dolerophanite (Cu2SO5) was studied in MACE-MPA-0 (machine-learned potential), where its volume equals 12.5 Å³ per atom. When Cu2SO5 (C2/m) is measured, the volume is 11.94 Å³/atom (diffraction).

Within SevenNet-l3i5 (machine-learned potential), SnSi2Ge3 [No. 156] is found to have a volume of 24.2 Å³ per atom.

SnVS3Se [No. 11] was studied in PBE+D3(BJ), where its volume equals 20.4 Å³ per atom.

Within PET-OMAD-S (machine-learned potential), ordered Zr0.5Ti0.5O2 [No. 18] is found to have a volume of 11.2 Å³ per atom.